First-principles data

| Formula | Space group | Method | Result | expt. |
|---|---|---|---|---|
| Ba₂N | P6₃mc, hexagonal | optB86b-vdW | theoretical energy gap 0.00 eV | Ba2N (R-3m): band gap = 0 eV (metallic, no gap) |
| ZnSc₅GaAl₄O₁₆ | C2/m, monoclinic | r2SCAN | modulus of elasticity in shear 92 GPa; tensile modulus 239 GPa | - |